DFT results

DFT (PBE) gives cubic niobium(III) nitride a unit-cell edge length a of 4.418 Å, a density ρ of 8.234 g/cm^3, a mean nearest-neighbour (NN) spacing of 2.209 Å and an average distance between N and its 6 nearest neighbours of 2.209 Å. In the lab, it shows a = 4.388 Å (fcc) and a density of 8.4 g/cm³ (fcc, 298 K).
DFT (PBEsol) predicts that the (10-10) surface of hexagonal diplatinum silicide (thickness t = 22.5 Å) has a WF of 5.2 eV. Measurements on Pt2Si (I4/mmm) find a work function of 5.6 eV.
DFT (LDA) gives a neutral Nb vacancy in HfNbO4 (P-4m2) (24-atom cell) an average DOS within approximately ±0.4 eV of the Fermi level of 0.249 states/eV per atom.
DFT (PBE) predicts that Sn3N4 (tritin tetranitride) (I-43d) has an atomic volume of 15 Å^3/atom.
DFT (PBEsol) gives F substituting for O in K3AuO (Pm-3m) (1 in 7) a unit-cell edge length a of 5.203 Å, a mean distance between the dopant and its 6 nearest neighbours of 2.677 Å and a relative change in volume per atom of -0.110 %.
DFT (PBE) predicts that neutral Si_{Ge} (site 1 of 3) in ordered Ge1.5Si1.5N4 (Cc) (28-atom cell, chemical potentials of the pure elements) has a ΔE_f of -2.3 eV.
DFT (PBE) predicts that the (11-20) surface of NiAs-type CrSb (P63/mmc) (8.0 Å film) has a mean nearest-neighbour (NN) spacing of 2.698 Å, a z_max − z_min of the slab's atomic positions of 6.291 Å and a minimum atomic pair distance r_min of 2.680 Å.
SevenNet-l3i5 (machine-learned potential) predicts that neutral Mo_{Nb} (site 2 of 2) in PtIrMo4Nb2 (Pm) (32-atom cell, chemical potentials of the pure elements) has a ΔE_f of 0.6 eV.
RPBE gives ScYIn2N4 (P3m1) a computed band-gap energy of 1.2 eV.
PBE+D3(BJ) predicts that Sn substituting for In in InGa3Se2S2 (P3m1) (1 in 4) has a unit-cell edge length a of 3.757 Å, a c of 15.93 Å, a mean distance between the dopant and its 4 nearest neighbours of 2.619 Å and a relative change in volume per atom of 0.544 %.
HSE06@PBE gives a sheet of GaS (P63mc) (3 layers) a computed minimum direct band gap of 2.950 eV. Experiment gives bulk GaS (P63/mmc) a smallest direct gap of 2.92 eV (modulated reflectance at room temperature).
rev-vdW-DF2 predicts that a freestanding sheet of W3NbS8 (Cm) (1L) has an energy of cleavage of 0.4 J/m².
DFT (r2SCAN) predicts that InSc2N3 (Immm) has a unit-cell edge length a of 3.230 Å, a b-axis lattice constant of 4.558 Å, a c of 9.621 Å, a density ρ of 5.786 g/cm^3, a mean nearest-neighbour (NN) spacing of 2.238 Å and a minimum atomic pair distance r_min of 2.218 Å.
DFT (PBEsol) predicts that a neutral Cu interstitial in hexagonal Na3Sb (P63/mmc) (24-atom cell) (remark: doubtful: the moment doesn't fit the electron count, so bands are partly filled on this k-mesh) has a net spin magnetic moment per cell of 0.702 μB and a maximum site-projected spin moment of 0.011 μB.
RPBE gives the (110) surface of 3C-carborundum (9.3 Å film with H-terminated surfaces) an IP of 4.9 eV.
DFT (r2SCAN) predicts that CrOsSb3As (Pm) has an average DOS within approximately ±0.4 eV of the Fermi level of 0.245 states/eV per atom, an electron spin polarization in an energy window around E_F of -57.49 % and a maximum site-projected spin moment of 2.285 μB.